Simulation summary

r2SCAN predicts that Ti5V2C2N5 (R3m) has an average DOS within approximately ±0.4 eV of the Fermi level of 0.435 states/eV per atom.
SevenNet-0 (machine-learned potential) gives NaLaZr2O6 (P4/mmm) an E_f of -3.1 eV/atom.
GLLB-SC predicts that Ca3SSe2 (P3m1) has a directionally averaged hole effective mass (harmonic mean) of 0.781 mₑ.
MACE-MPA-0 (machine-learned potential) gives LuDyFe4 (F-43m) a compression modulus of 103 GPa.
TPSS gives platinum monogermanide (P213) a computed energy band gap of 0.0 eV. Experimentally, PtGe (B31, Pnma) has a band gap of 0 eV (a metal, no gap).
PBE predicts that a 2D sheet of gallium monophosphide (remark: without LO-TO splitting) has a highest phonon wavenumber at q = 0 (without LO–TO splitting) of 426 1/cm.
MACE-MPA-0 (machine-learned potential) predicts that Ga7N3As3P (R3m) (remark: without LO-TO splitting) has a highest phonon wavenumber at q = 0 (without LO–TO splitting) of 473 1/cm.
WC predicts that ordered Zr0.25Hf0.75O2 (C222) has a conduction-band effective mass of 0.64 mₑ.
BLYP predicts that cubic cadmium thioindate (remark: doubtful: it includes the strain energy of another functional's geometry) has an E_f of -0.5 eV/atom.
PBE gives KSr2AsI2 (P-6m2) (on the lattice of RbSr2AsI2) (remark: without LO-TO splitting) a highest phonon wavenumber at q = 0 (without LO–TO splitting) of 166 1/cm.
PBE+U gives Ba2CrV2O9 (barium chromium vanadium oxide) (P21) a volume per atom of 16 Å³/atom.
PBEsol gives AlBN2 (P3m1) an E_f of -1.0 eV/atom.
PBE+D3(BJ) gives CdGeIn2O6 (P-6m2) (at 10 GPa) an average DOS within approximately ±0.2 eV of the Fermi level of 0.085 states/eV per atom.
PBEsol predicts that AsGaIn5P2Sb3 (Pm) (+1.8% shear strain between [010] and [001]) has a total energy per atom referenced to zero strain of 0.622 meV/atom and a shear stress of 0.378 GPa.
PBE predicts that O2PbSeZr (P4/mmm) has a directionally averaged hole effective mass (harmonic mean) of 0.179 mₑ, a modulus of rigidity (Hill average) of 52.29 GPa, a Young's modulus E in the Hill approximation of 133.7 GPa, an elastic stiffness coefficient c11 of 271.8 GPa and an elastic stiffness coefficient c12 of 101.0 GPa.
PET-OMAD-S (machine-learned potential) predicts that Pb2SnTiO6 (lead tin titanium oxide) (P21/c) has a volume per atom of 13 Å³/atom.
PBEsol gives intermetallic Ti2TaCo3 (Cm) (-0.8% uniaxial strain along [001]) a computed energy band gap of 0.0 eV.
PBE gives Co3NiSi8 (Pmmm) an E_f of -0.4 eV/atom.
PBE predicts that ordered PbS0.25Se0.25Te0.5 (Pmm2) (-0.8% biaxial strain in the (010) plane) (remark: doubtful) has a directionally averaged hole effective mass (harmonic mean) of 0.119 mₑ.
GW (G0W0 from PBE) predicts that 2H-molybdenum(IV) telluride (P63/mmc) (+1% biaxial strain in the (0001) plane) has a computed energy band gap of 0.9 eV. As measured, unstrained MoTe2 (2H, P63/mmc) has a band gap of 0.88 eV (300 K, infrared measurement at ambient conditions).
LDA gives rhombohedral aluminium trifluoride (remark: doubtful: it relaxed to a cell whose proportions differ from the given one's by over 8%) a compression modulus of 60 GPa. Experimentally, it has a bulk modulus of 53.06 GPa (powder, 295 K, diamond-anvil X-ray diffraction).
PBEsol predicts that BiAlSb2 (P-4m2) has a volume per atom of 35 Å³/atom.
PW91 predicts that WO2F (P4/mmm) has an average DOS within approximately ±0.2 eV of the Fermi level of 0.339 states/eV per atom and an average band velocity magnitude at E_F of 6.042 10⁵ m/s.
LDA gives ordered In0.5Al0.5N (P3m1) a computed direct gap E_g,dir of 0.993 eV. As measured, In0.5Al0.5N (alloy, wurtzite, P63mc) has an optical gap of 2.56 eV (film, sputtered on sapphire, degenerate n-type 10^20-10^21 cm-3, Burstein-Moss shifted).
LDA predicts that TaReTe4 (tantalum rhenium telluride) (P-6m2) has an average DOS within approximately ±0.2 eV of the Fermi level of 0.812 states/eV per atom.
PET-MAD-S 1.6 (machine-learned potential) predicts that CsTlHBr (P4mm) has an E_f of -0.8 eV/atom.
AM05 predicts that La3Sn4 (Cmcm) has an average DOS within approximately ±0.4 eV of the Fermi level of 0.526 states/eV per atom.
PBE predicts that GeSiW (Amm2) (-1% uniaxial strain along [010]) has a total energy per atom referenced to zero strain of 1.829 meV/atom and a σ (uniaxial, tension positive) of -4.020 GPa.
r2SCAN predicts that ordered GeS0.5Te0.5 (Cm) (+1% biaxial strain in the (001) plane) has a cell length b of 4.042 angstrom, a unit-cell parameter c of 13.21 angstrom, a crystal density of 5.053 g/cc, a nearest-neighbor distance averaged over all atoms of 2.579 angstrom, a distance from tellurium to the closest atom in its first coordination shell of 2.782 angstrom and a longest Te–neighbour distance in the first coordination sphere of 3.365 angstrom.
GW (G0W0 from PBE) predicts that GaAl2As3 (gallium aluminum arsenide) (P3m1) has a computed direct gap E_g,dir of 1.444 eV.
EAM (force field) gives intermetallic Fe2CoPd (P-6m2) a compression modulus of 155 GPa.
r²SCAN+rVV10 gives ordered Sc0.5In0.5N (P4/mmm) a computed direct gap E_g,dir of 1.357 eV.